crystal & space group & case & method & remark & result & experiment \\
\hline
clinoenstatite (magnesium metasilicate) & - & uniaxially strained by +1.2% along [100] & DFT (PBEsol) & - & lattice constant a 9.508 Å; lattice constant b 8.790 Å; lattice constant c 5.165 Å; density 3.179 g/cm³; mean distance to the nearest neighbour 1.701 Å; shortest distance from O to its first shell of neighbours 1.598 Å & MgSiO3 (P21/c): a = 9.619, b = 8.832, c = 5.177 Å (on the paper's own axes); unstrained MgSiO3 (clinoenstatite, P21/c): density 3.19 g/cm³ (theoretical density) \\
Mg3Cu2O4Cl2 & I4/mmm & - & revTPSS & - & calculated band gap 0.00 eV & - \\
Co3 Ni1 Si8 & #166 & (0001) plane strained biaxially by -3% & WC & - & density of states within about 0.4 eV of the Fermi level 0.257 states/eV per atom & - \\
Mo1 Si2 V1 & #47 & - & DFT (PBEsol) & - & density of states within about 0.2 eV of the Fermi level 0.707 states/eV per atom; mean Fermi velocity 4.812 10⁵ m/s & - \\
D019 Ti₃In & #194 & - & WC & doubtful & density of states within about 0.2 eV of the Fermi level 0.838 states/eV per atom & - \\
Cl6 Gd1 K1 Rb2 & #225 & - & PBE+U & - & largest spin moment on one atom 6.850 μB & - \\
O4 Si1 Sn1 & #82 & - & GW (G0W0@PBE) & - & calculated band gap 5.94 eV & - \\
Pt1 S2 Se4 Sn2 & - & two-dimensional (2D) nanosheet, ε_biax = +3.2% in plane & DFT (PBE) & - & calculated smallest direct gap 1.317 eV & - \\
Si3 Ta1 W2 & #8 & - & PET-OMAD-S (machine-learned potential) & - & formation energy -0.32 eV/atom & - \\
C1 N2 Zr3 & #12 & - & MACE-MPA-0 (machine-learned potential) & - & volume 12.5 Å³/atom & - \\
Lu1 Ru2 Si2 & #139 & - & DFT (PBEsol) & - & density 9.046 g/cm³; mean distance to the nearest neighbour 2.504 Å; lattice constant a 4.114 Å; lattice constant c 9.398 Å; mean distance from the Lu site to its 18 nearest neighbours 3.176 Å & a = 4.136, c = 9.417 Å (diffraction) \\
Ba2 O6 Ti1 Zr1 & #123 & - & rigid-ion Morse (force field) & - & volume 13.8 Å³/atom & - \\
C15 CaPd2 & Fd-3m & at 4.5 GPa & r2SCAN meta-GGA & without LO-TO splitting & highest zone-center phonon 274 cm-1 & - \\
SnTe2 & - & sheet & DFT (PBE) & - & lowest optical phonon at the zone centre (negative if imaginary) 68.12 cm⁻¹ & - \\
Ag1 Cu2 In1 & #164 & - & DFT (PBEsol) & - & resistivity times mean free path, ρλ (in the basal plane) 7.904 10⁻¹⁶ Ω m²; resistivity times mean free path, ρλ (along c) 9.686 10⁻¹⁶ Ω m²; Poisson's ratio (Hill average) 0.385; longitudinal speed of sound in a polycrystal 3.903 km/s; transverse speed of sound in a polycrystal 1.686 km/s; elastic Debye temperature 226.7 K & - \\
Bi1 Hg1 In2 Mg2 & #6 & - & DFT-LDA & - & formation energy -0.14 eV/atom & - \\